Calculated properties

With HSE12, we obtain for the point defect Si_{Te} in Sb2Se2Te [R3m] (1/7 substitution) a calculated widest band gap in the vicinity of the Fermi level of 0.269 eV and a calculated highest occupied to lowest unoccupied eigenvalue gap of 0.269 eV.
With r2SCAN meta-GGA, we obtain for ordered PbS0.5Se0.5 [Pmmm] a calculated widest band gap in the vicinity of the Fermi level of 0.620 eV and a calculated highest occupied to lowest unoccupied eigenvalue gap of 0.620 eV. In experiments on PbS0.5Se0.5 (alloy, Fm-3m), the band gap is 0.33 eV (300 K).
Calculations on the point defect Si_{Ga} (site 7 of 7) in As3Ga7P3Sb [Imm2] (1/14 substitution) with r2SCAN meta-GGA (remark: doubtful) yield a calculated widest band gap in the vicinity of the Fermi level of 0.497 eV.
Calculations on the point defect F_{O} (site 1 of 3) in CdGa2O4 [Ama2] (1/24 substitution) with DFT-LDA yield a calculated widest band gap in the vicinity of the Fermi level of 0.905 eV and a calculated highest occupied to lowest unoccupied eigenvalue gap of 0.000 eV. In experiments on undoped CdGa2O4 (Fd-3m), the band gap is 3.5 eV (powder, diffuse reflectance).
Calculations on the point defect Ga_{Al} in CNAS (Al3Ca3NbO14Si2) (1/6 substitution) with GW (G0W0 from r2SCAN) yield a calculated widest band gap in the vicinity of the Fermi level of 6.505 eV and a calculated highest occupied to lowest unoccupied eigenvalue gap of 6.505 eV.
Calculations on AlGa6Sb7 [Imm2] with HSE06 hybrid DFT yield a calculated widest band gap in the vicinity of the Fermi level of 0.918 eV and a calculated highest occupied to lowest unoccupied eigenvalue gap of 0.918 eV.
Calculations on the point defect Br_{O} (6-fold site) in BaMg2O3 [Immm] (16.7% Br-doped) with r2SCAN+D4 yield a calculated widest band gap in the vicinity of the Fermi level of 2.924 eV and a calculated highest occupied to lowest unoccupied eigenvalue gap of 0.000 eV.
With r2SCAN meta-GGA, we obtain for CaCdHP [P63mc] a calculated widest band gap in the vicinity of the Fermi level of 1.473 eV and a calculated highest occupied to lowest unoccupied eigenvalue gap of 1.473 eV.
Calculations on the point defect Sc_{Bi} in rhombohedral Bi2Se3 [R-3m] (7.14% Sc-doped) with r2SCAN+rVV10 yield a calculated widest band gap in the vicinity of the Fermi level of 0.962 eV and a calculated highest occupied to lowest unoccupied eigenvalue gap of 0.962 eV. In the lab, undoped Bi2Se3 (tetradymite, R-3m) shows a band gap of 0.27 eV (298 K).
With ωB97X, we obtain for MgCd2HgS4 [P3m1] a calculated widest band gap in the vicinity of the Fermi level of 6.174 eV and a calculated highest occupied to lowest unoccupied eigenvalue gap of 6.174 eV.
With r2SCAN meta-GGA, we obtain for the point defect Se_{Si} (6-fold site) in benitoite-type BaO9Si4 (1/8 substitution) a calculated widest band gap in the vicinity of the Fermi level of 4.586 eV and a calculated highest occupied to lowest unoccupied eigenvalue gap of 4.586 eV.
Calculations on the point defect V_{Ge}⁰ in AlCa2GeP [P21/m] (supercell size: 30 atoms) with HSE03 yield a calculated widest band gap in the vicinity of the Fermi level of 0.382 eV and a calculated highest occupied to lowest unoccupied eigenvalue gap of 0.381 eV.
With r2SCAN0, we obtain for Br16Ca3Ge3Na6Se2 [P1] (pair in the middle configuration) a calculated widest band gap in the vicinity of the Fermi level of 3.310 eV and a calculated highest occupied to lowest unoccupied eigenvalue gap of 3.310 eV.
With GW (G0W0 from HSE06), we obtain for the point defect P_{O} (site 3 of 4) in AlLa3O6 [Cmc21] (1/24 substitution) (remark: doubtful) a calculated widest band gap in the vicinity of the Fermi level of 2.564 eV.
With revPBE0, we obtain for the point defect Zn_{Bi}⁰ in AsBiSr2Zn [P21/m] (supercell size: 30 atoms) (remark: doubtful: a hybrid seldom loses a moment, so this one has probably kept a false state from its start) a calculated widest band gap in the vicinity of the Fermi level of 0.388 eV, a calculated highest occupied to lowest unoccupied eigenvalue gap of 0.000 eV, a net μ_spin per cell of 0.000 Bohr magnetons and a largest local spin magnetic moment μ_spin of 0.000 Bohr magnetons.
With HSE06 hybrid DFT, we obtain for Sn substituting for As in NaScAs2O7 [C2] (16.7% Sn) a calculated widest band gap in the vicinity of the Fermi level of 3.106 eV, a calculated highest occupied to lowest unoccupied eigenvalue gap of 2.193 eV, a net μ_spin per cell of 1 Bohr magnetons and a largest local spin magnetic moment μ_spin of 0.834 Bohr magnetons.
With GGA-PBEsol, we obtain for the point defect H_{i}⁰ in AsP3 [R3] (supercell size: 36 atoms) a calculated widest band gap in the vicinity of the Fermi level of 0.454 eV and a calculated highest occupied to lowest unoccupied eigenvalue gap of 0.000 eV.
Calculations on half-Heusler FeTeTi with HSE06 hybrid DFT yield a calculated widest band gap in the vicinity of the Fermi level of 2.034 eV and a calculated highest occupied to lowest unoccupied eigenvalue gap of 2.034 eV.
With optB88-vdW, we obtain for the point defect Lu_{Sc} in hexagonal delafossite CuO2Sc (25% Lu-doped) a calculated widest band gap in the vicinity of the Fermi level of 2.427 eV and a calculated highest occupied to lowest unoccupied eigenvalue gap of 2.427 eV. In the lab, undoped CuO2Sc (3-layer polytype, R-3m) shows an optical gap of 3.88 eV (powder, UV-vis absorption spectra).
With HSE06 hybrid DFT, we obtain for the point defect Cd_{Te}⁰ (next to 4 Cd) in ordered Cd0.5Zn0.5Te [P-4m2] (supercell size: 32 atoms) (remark: doubtful: a hybrid seldom loses a moment, so this one has probably kept a false state from its start) a calculated widest band gap in the vicinity of the Fermi level of 0.884 eV, a net μ_spin per cell of 0.000 Bohr magnetons and a largest local spin magnetic moment μ_spin of 0.000 Bohr magnetons.
Calculations on Al2SSi [I-42d] with DD-r2SCANH yield a calculated widest band gap in the vicinity of the Fermi level of 1.946 eV and a calculated highest occupied to lowest unoccupied eigenvalue gap of 1.946 eV.
With DD-RSH-CAM, we obtain for the point defect Ga_{B} in B2CaO6Si [R-3] (25% Ga-doped) a calculated widest band gap in the vicinity of the Fermi level of 8.277 eV and a calculated highest occupied to lowest unoccupied eigenvalue gap of 8.277 eV.
With DSH+SOC, we obtain for O6PbSrTe [P312] a calculated widest band gap in the vicinity of the Fermi level of 5.063 eV and a calculated highest occupied to lowest unoccupied eigenvalue gap of 5.063 eV.
Calculations on the point defect O_{i}⁰ in PoS [P1] (supercell size: 24 atoms) with optPBE-vdW yield a calculated widest band gap in the vicinity of the Fermi level of 0.426 eV and a calculated highest occupied to lowest unoccupied eigenvalue gap of 0.426 eV.